Simulation summary

Crystal & Symmetry & System & Method & Remark & Highest-frequency Γ mode without LO–TO splitting [cm^-1] & observed \\
\hline
Sc2RuCo & P4/mmm & - & BEEF-vdW & without LO-TO splitting & 311 & - \\
MgBeSn2As4 & I-4 & - & SOGGA11 & without LO-TO splitting & 512 & - \\
hcp aluminium & P63/mmc & +1.6% [0001] uniaxial strain & vdW-DF2 & without LO-TO splitting & 248 & - \\
ordered Mg0.75Hg0.25S & P-43m & - & MACE-MPA-0 (machine-learned potential) & without LO-TO splitting & 309 & - \\
β-Si3N4 & P63/m & +3.38% shear strain between [0001] and [11-20] & hybrid DFT (HSE06) & without LO-TO splitting & 1078 & unstrained Si3N4 (beta, P63/m): highest zone-centre phonon = 1045 cm⁻¹ (ceramic, 300 K, micro-Raman) \\
Na2YSbTe4 & P2/m & - & DFT (r2SCAN) & without LO-TO splitting & 181 & - \\
CaCuNiP2 & I-4m2 & - & hybrid DFT (HSE06) & without LO-TO splitting & 431 & - \\
CuSnSbTe & R3m & - & PET-MAD-S 1.6 (machine-learned potential) & without LO-TO splitting & 195 & - \\